DFT results

We ran DFT (r2SCAN) on trigonal Hf<sub>3</sub>Zr<sub>3</sub>ZnBi<sub>2</sub> [P31m, #157] and found that its a-axis lattice constant is 7.702 Å and its unit cell dimension c is 3.900 Å. We ran DFT (r2SCAN) on rhombohedral Ca<sub>5</sub>Y<sub>3</sub>S<sub>8</sub> [R-3m, #166] and found that its a-axis lattice constant is 7.917 Å and its unit cell dimension c is 19.53 Å. We ran hybrid DFT (HSE06) on iridium at the vanadium position (Ir<sub>V</sub>) in scheelite-type YVO<sub>4</sub> (12.5% Ir doping) and found that its a-axis lattice constant is 5.032 Å, its unit cell dimension c is 11.20 Å, its ⟨d⟩ from the doped site to its 4 NNs is 1.856 Å and its relative change in volume per atom is 0.607 %. As measured, TiPdGe (P-62m) has a = 6.603, c = 3.7 Å (X-ray diffraction). When hexagonal TiPdGe [P-62m, #189] is calculated with DFT (r2SCAN), the a-axis lattice constant is 6.593 Å and the unit cell dimension c is 3.716 Å. When Li substituting for Mg in MgZn3Si2O8 [Imm2] (1 in 4) is calculated with DFT (r2SCAN), the a-axis lattice constant is 5.597 Å, the unit-cell edge length b is 5.752 Å, the unit cell dimension c is 8.449 Å, the ⟨d⟩ from the doped site to its 4 NNs is 1.998 Å and the relative change in volume per atom is -0.521 %. When C substituting for N in UN2 [Fm-3m] (1 in 32) is calculated with DFT (PBEsol), the a-axis lattice constant is 5.229 Å, the ⟨d⟩ from the doped site to its 4 NNs is 2.280 Å and the relative change in volume per atom is 0.214 %. We ran DFT (r2SCAN) on copper at the magnesium position (Cu<sub>Mg</sub>) (site 1 of 2) in beta-MgMoO<sub>4</sub> [C2/m, #12] (1 out of 4) and found that its a-axis lattice constant is 10.29 Å, its unit-cell edge length b is 9.315 Å, its unit cell dimension c is 6.980 Å, its ⟨d⟩ from the doped site to its 6 NNs is 2.084 Å and its relative change in volume per atom is -0.705 %. We ran DFT (r2SCAN) on As substituting for P in skutterudite IrP3 [Im-3] (1 in 24) and found that its a-axis lattice constant is 8.063 Å, its ⟨d⟩ from the doped site to its 4 NNs is 2.390 Å and its relative change in volume per atom is 0.742 %. When Pt substituting for Ni in Co3Ni3Cu [P63/m] (1 in 12) is calculated with DFT (r2SCAN), the a-axis lattice constant is 6.615 Å, the unit cell dimension c is 4.057 Å, the ⟨d⟩ from the doped site to its 12 NNs is 2.542 Å and the relative change in volume per atom is 1.956 %. When Al substituting for In in Pt4Pd5In4 [P-1] (1 in 8) is calculated with DFT (r2SCAN), the a-axis lattice constant is 4.097 Å, the unit-cell edge length b is 7.449 Å, the unit cell dimension c is 7.476 Å, the ⟨d⟩ from the doped site to its 12 NNs is 2.817 Å and the relative change in volume per atom is -1.279 %. We ran DFT (r2SCAN) on orthorhombic Hf<sub>5</sub>ZrRu<sub>6</sub> [Cmmm, #65] and found that its a-axis lattice constant is 4.576 Å, its unit-cell edge length b is 13.73 Å, its unit cell dimension c is 6.463 Å, its density is 13.00 g/cc, its average nearest-neighbor distance is 2.795 Å and its minimum interatomic distance is 2.792 Å. When arsenic at the phosphorus position (As<sub>P</sub>) (site 1 of 2) in monoclinic Sr<sub>3</sub>Al<sub>2</sub>P<sub>4</sub> [C2/c, #15] (1 out of 16) is calculated with DFT (r2SCAN), the a-axis lattice constant is 13.23 Å, the unit-cell edge length b is 10.20 Å, the unit cell dimension c is 6.686 Å, the ⟨d⟩ from the doped site to its 2 NNs is 2.512 Å and the relative change in volume per atom is 0.488 %. We ran DFT (r2SCAN) on tin at the gallium position (Sn<sub>Ga</sub>) in hexagonal LaZrNi<sub>4</sub>Ga<sub>2</sub> [P-6m2, #187] (1 out of 8) and found that its a-axis lattice constant is 4.152 Å, its unit cell dimension c is 8.770 Å, its ⟨d⟩ from the doped site to its 6 NNs is 2.550 Å and its relative change in volume per atom is 1.357 %. We ran DFT (PBEsol) on Al substituting for Ga (site 2 of 2) in Sc5Ga3 [C2/m] (1 in 12) and found that its a-axis lattice constant is 8.006 Å, its unit-cell edge length b is 13.88 Å, its unit cell dimension c is 5.860 Å, its ⟨d⟩ from the doped site to its 9 NNs is 2.909 Å and its relative change in volume per atom is 0.403 %. When rhombohedral LaYO<sub>3</sub> [R-3, #148] is calculated with hybrid DFT (HSE06), the a-axis lattice constant is 5.966 Å, the unit cell dimension c is 15.54 Å, the density is 5.737 g/cc, the average nearest-neighbor distance is 2.276 Å and the average bond length from Y to its 6 closest atoms is 2.293 Å. We ran DFT (r2SCAN) on tetragonal Ti<sub>3</sub>MoRuCo [P4mm, #99] and found that its a-axis lattice constant is 3.062 Å and its unit cell dimension c is 9.190 Å. When Li substituting for Au in CrPd2Au [P4/mmm] (1 in 8) is calculated with DFT (r2SCAN), the a-axis lattice constant is 4.004 Å, the unit cell dimension c is 3.817 Å, the ⟨d⟩ from the doped site to its 12 NNs is 2.749 Å and the relative change in volume per atom is -0.869 %. We ran r2SCAN+D3(BJ) on phosphorus at the sulfur position (P<sub>S</sub>) (site 3 of 3) in monoclinic Ta<sub>4</sub>MoS<sub>3</sub>Se<sub>7</sub> [Cm, #8] (1 out of 9) and found that its a-axis lattice constant is 5.862 Å, its unit-cell edge length b is 3.385 Å, its unit cell dimension c is 31.58 Å, its ⟨d⟩ from the doped site to its 3 NNs is 2.439 Å and its relative change in volume per atom is -0.077 %. When indium at the aluminum position (In<sub>Al</sub>) (site 1 of 3) in tetragonal Y<sub>2</sub>IrPt<sub>3</sub>Al<sub>4</sub> [P-4m2, #115] (1 out of 16) is calculated with DFT (r2SCAN), the a-axis lattice constant is 4.184 Å, the unit cell dimension c is 10.44 Å, the ⟨d⟩ from the doped site to its 4 NNs is 2.663 Å and the relative change in volume per atom is 1.028 %. When monoclinic Ta<sub>4</sub>NbMo<sub>2</sub>C<sub>7</sub> [Cm, #8] is calculated with DFT (r2SCAN), the a-axis lattice constant is 10.42 Å, the unit-cell edge length b is 3.138 Å and the unit cell dimension c is 9.419 Å. We ran DFT (PBEsol) on trigonal TaW<sub>2</sub>N<sub>3</sub> [P3m1, #156] and found that its a-axis lattice constant is 2.968 Å and its unit cell dimension c is 18.80 Å. When Co substituting for Ni in NiCu3 [I4/mmm] (1 in 8) is calculated with DFT (r2SCAN), the a-axis lattice constant is 3.575 Å, the unit cell dimension c is 7.000 Å, the ⟨d⟩ from the doped site to its 12 NNs is 2.522 Å and the relative change in volume per atom is 0.484 %. When monoclinic Zr<sub>5</sub>NbC<sub>6</sub> [C2/m, #12] is calculated with DFT (r2SCAN), the a-axis lattice constant is 5.720 Å, the unit-cell edge length b is 9.898 Å and the unit cell dimension c is 5.720 Å. When Zn substituting for Ga in In2GaAlS6 [C2/c] (1 in 4) is calculated with DFT (r2SCAN), the a-axis lattice constant is 11.56 Å, the unit-cell edge length b is 15.51 Å, the unit cell dimension c is 5.930 Å, the ⟨d⟩ from the doped site to its 4 NNs is 2.335 Å and the relative change in volume per atom is -0.731 %. When tetragonal IrPd<sub>3</sub>Zn<sub>4</sub> [P4/mmm, #123] is calculated with DFT (r2SCAN), the a-axis lattice constant is 3.050 Å, the unit cell dimension c is 11.92 Å, the density is 11.58 g/cc, the average nearest-neighbor distance is 2.607 Å and the average bond length from Ir to its 8 closest atoms is 2.596 Å. Experiment gives HoRu2Si2 (I4/mmm) a = 4.148, c = 9.516 Å (diffraction). When HoRu₂Si₂ [I4/mmm] is calculated with DFT (PBEsol), the a-axis lattice constant is 4.140 Å, the unit cell dimension c is 9.484 Å, the density is 8.646 g/cc, the average nearest-neighbor distance is 2.514 Å and the minimum interatomic distance is 2.356 Å. When tellurium at the chlorine position (Te<sub>Cl</sub>) (site 4 of 4) in rhombohedral Li<sub>3</sub>CuCl<sub>4</sub> [R3m, #160] (1 out of 16) is calculated with DFT (r2SCAN), the a-axis lattice constant is 3.871 Å, the unit cell dimension c is 38.18 Å, the ⟨d⟩ from the doped site to its 4 NNs is 2.567 Å and the relative change in volume per atom is 3.095 %. We ran DFT (r2SCAN) on Fe substituting for Cu (site 2 of 2) in Ni2Ag2Cu2Al9 [P3m1] (1 in 6) and found that its a-axis lattice constant is 4.159 Å, its unit cell dimension c is 15.15 Å, its ⟨d⟩ from the doped site to its 11 NNs is 2.550 Å and its relative change in volume per atom is -0.370 %. When hexagonal Ca<sub>2</sub>NiSi<sub>3</sub> [P-62m, #189] is calculated with DFT (r2SCAN), the a-axis lattice constant is 10.40 Å, the unit cell dimension c is 3.760 Å, the density is 3.152 g/cc, the average nearest-neighbor distance is 2.587 Å and the average bond length from Ca to its 9 closest atoms is 3.184 Å. Experiment gives ThOSe (P4/nmm) a = 4.038, c = 7.019 Å (PbFCl type, X-ray diffraction) and a density of 9.61 g/cm³ (PbFCl type, directly measured density). We ran DFT (PBEsol) on tetragonal ThOSe [P4/nmm, #129] and found that its a-axis lattice constant is 3.999 Å, its unit cell dimension c is 6.992 Å, its density is 9.711 g/cc, its average nearest-neighbor distance is 2.625 Å and its average bond length from Th to its 4 closest atoms is 2.395 Å. When gold at the zinc position (Au<sub>Zn</sub>) in monoclinic Ba<sub>2</sub>ZnAs<sub>2</sub> [C2/c, #15] (1 out of 6) is calculated with DFT (PBEsol), the a-axis lattice constant is 9.433 Å, the unit-cell edge length b is 13.39 Å, the unit cell dimension c is 6.508 Å, the ⟨d⟩ from the doped site to its 4 NNs is 2.674 Å and the relative change in volume per atom is 0.584 %. We ran DFT (r2SCAN) on phosphorus at the tellurium position (P<sub>Te</sub>) (next to 4 Hg) in rhombohedral Hg<sub>3</sub>ZnSeTe<sub>3</sub> [R3m, #160] (1 out of 12) and found that its a-axis lattice constant is 4.453 Å, its unit cell dimension c is 43.97 Å, its ⟨d⟩ from the doped site to its 4 NNs is 2.461 Å and its relative change in volume per atom is -2.582 %.